Simulation summary

Within BEEF-vdW, a Se atom occupying an O lattice site (next to 4 Y) in rhombohedral MoO₁₂Y₆ (space group R-3) (sublattice concentration 1/36) (remark: doubtful: it includes the strain energy of another functional's geometry) is found to have an energy of substitution of 5.8 eV. monoclinic GeS₅Sc₆(010) surface (space group C2/m) (11.0 Å thick layer) was studied in GGA-PBEsol, where its surface energy γ equals 1.2 J/m2. The (010) surface of Ta5Rh (space group Cmmm) (13.6 Å film) was studied in MS-PBEl (remark: doubtful: it includes the strain energy of another functional's geometry), where its surface energy γ equals 2.9 J/m2. Experiment gives AlPt2 (Pmma) a formation enthalpy of -264 kJ/mol (quoted from the de Boer 1988 and Pretorius 1991 compilations). Within r²SCAN, orthorhombic AlPt₂ (space group Pnma) is found to have a formation enthalpy of -0.9 eV atom⁻¹. Within BEEF-vdW, cubic CIn₂La₆ (space group Fm-3m) is found to have a DOS near E_F (about ±0.4 eV) of 1.091 states/eV per atom. Within GGA-PBEsol, the (010) surface of Bi3SbTe2 (space group C2/c) (13.9 Å film) is found to have a work function of 3.9 eV. orthorhombic CuMgO₄Pd (space group Imma) was studied in HISS, where its calculated widest band gap in the vicinity of the Fermi level equals 2.793 eV, its calculated gap between the highest occupied and lowest unoccupied levels equals 2.793 eV and its highest spin magnetic moment among all atomic sites equals 0.783 μB. Experimentally, undoped Al2O5Si (andalusite, Pnnm) has a band gap of 9.2 eV (300 K, normal-incidence specular reflectance). Within HSE, a H atom occupying an O lattice site (site 4 of 4) in orthorhombic Al₂O₅Si (space group Pnnm) (sublattice concentration 1/20) is found to have a calculated widest band gap in the vicinity of the Fermi level of 3.484 eV, a calculated gap between the highest occupied and lowest unoccupied levels of 2.117 eV, a net spin magnetic moment per cell of 1 μB and a highest spin magnetic moment among all atomic sites of 0.157 μB. A neutral Ba vacancy in Ba2SnBi2 (space group P4/mbm) (30-atom cell) was studied in rev-vdW-DF2, where its DOS near E_F (about ±0.4 eV) equals 0.475 states/eV per atom. A neutral missing In atom in tetragonal In₄SrY₃ (space group P4/mmm) (supercell of 32 atoms) was studied in GGA-PBEsol, where its DOS near E_F (about ±0.4 eV) equals 0.660 states/eV per atom. tetragonal CN₂NbTi₂(110) surface (space group I4mm) (4.3 Å thick layer) was studied in WC, where its DOS near E_F (about ±0.2 eV) equals 0.350 states/eV per atom. In experiments on Mg2GeO4 (spinel, Fd-3m), the optical gap is 5.1 eV (film, spectroscopic ellipsometry). orthorhombic magnesium orthogermanate(001) surface (space group Fddd) (5.4 Å thick layer) was studied in HSE, where its calculated lowest direct band-gap energy E_dir equals 4.690 eV. A neutral native Ge interstitial in monoclinic Ba₂GeO₂Te₂ (space group P2₁/m) (supercell of 28 atoms) was studied in r²SCAN, where its largest atomic shift in the host crystal equals 0.498 Å. orthorhombic IrO₈V₂W (space group Imm2) was studied in GGA-PBEsol, where its lattice parameter along the a axis equals 6.564 Å, its b equals 6.628 Å, its unit-cell edge length c equals 5.675 Å, its ρ_calc equals 8.151 g/cm3, its nearest-neighbor distance averaged over all atoms equals 1.915 Å and its minimum distance between any two atoms equals 1.843 Å. Within r²SCAN, a Si atom occupying a P lattice site (site 1 of 3) in monoclinic AsIn₇N₃P₃ (space group Cm) (sublattice concentration 1/6) is found to have a DOS near E_F (about ±0.4 eV) of 0.090 states/eV per atom. rhombohedral ordered In₀.₅Al₀.₅P₀.₅Sb₀.₅ (space group R3m) was studied in r2SCAN+rVV10, where its calculated bandgap energy equals 0.0 eV. A neutral W-on-Nb antisite defect in tetragonal GeNbSi₃W (space group P4mm) (24-atom simulation cell, with respect to the elemental phases) was studied in MS-PBEl (remark: doubtful: it includes the strain energy of another functional's geometry), where its defect formation enthalpy ΔH_f equals 0.7 eV. Within r²SCAN, tetragonal Ag₄CoSc₅(101) surface (space group P4/mmm) (9.6 Å thick layer) is found to have a surface energy γ of 1.5 J/m2. orthorhombic CuMnRbSTe (space group C222₁) was studied in DFT-LDA (remark: not the ground state; doubtful: it includes the strain energy of another functional's geometry), where its formation energy referenced to the I-4m2 phases of RbCuMnTe₂ and RbCuMnS₂ equals 24.05 meV/atom. The (001) surface of HfGaAl (space group P4/nmm) (14.0 Å film) was studied in optB88-vdW (remark: doubtful: it includes the strain energy of another functional's geometry), where its surface energy γ equals 1.6 J/m2. rhombohedral Mg₄Pt₃(0001) surface (space group R-3m) (21.2 Å thick layer) was studied in r²SCAN, where its nearest-neighbor distance averaged over all atoms equals 2.668 Å, its distance between the top and bottom atomic planes of the slab equals 19.51 Å and its minimum distance between any two atoms equals 2.657 Å. A neutral W-on-Mo antisite defect in rhombohedral Mo₂Nb₂W₃ (space group R-3m) (28-atom simulation cell, with respect to the elemental phases) was studied in HSE (remark: doubtful: it includes the strain energy of another functional's geometry), where its defect formation enthalpy ΔH_f equals 0.1 eV. Within GGA-PBEsol, monoclinic Cu₂S₅Sr₂U(010) surface (space group C2/m) (7.8 Å thick layer) is found to have a surface energy γ of 0.8 J/m2. trigonal Ag₃Ca₂Mg (space group P-3m1) was studied in GGA-PBEsol, where its V/N equals 22 Å^3/atom. Within BEEF-vdW, a neutral missing Ga atom (next to 1 Ga and 2 Si) in monoclinic Ba₃Ga₄Si₂ (space group C2/m) (supercell of 27 atoms) is found to have a DOS near E_F (about ±0.4 eV) of 0.521 states/eV per atom. A neutral missing Y atom in AuCu3-type Pd₃Y (supercell of 32 atoms) was studied in HISS, where its DOS near E_F (about ±0.4 eV) equals 0.305 states/eV per atom. Within HSE, monoclinic O₄SnZr(010) surface (space group C2/c) (10.6 Å thick layer) is found to have a conduction band minimum below the vacuum level of 3.9 eV. Within optPBE-vdW, orthorhombic Al₂As₃B(010) surface (space group Imm2) (5.7 Å thick layer) is found to have a conduction band minimum below the vacuum level of 4.6 eV. tetragonal Ge₂Rh₄Y(001) surface (space group P4₂/mnm) (5.8 Å thick layer) was studied in GGA-PBEsol, where its DOS near E_F (about ±0.2 eV) equals 1.014 states/eV per atom. Within r²SCAN, the (110) surface of Fe5PtPd3Ni (space group P4mm) (7.5 Å film) is found to have a nearest-neighbor distance averaged over all atoms of 2.545 Å, a distance between the top and bottom atomic planes of the slab of 5.820 Å and a minimum distance between any two atoms of 2.386 Å. Co2Ni3Cu2 (space group I4mm) was studied in r²SCAN, where its magnetic moment equals 0.8 μ_B/atom. Within GGA-PBEsol, tetragonal Cl₄Cs₂O₂Os (space group I4/mmm) is found to have a V/N of 28 Å^3/atom.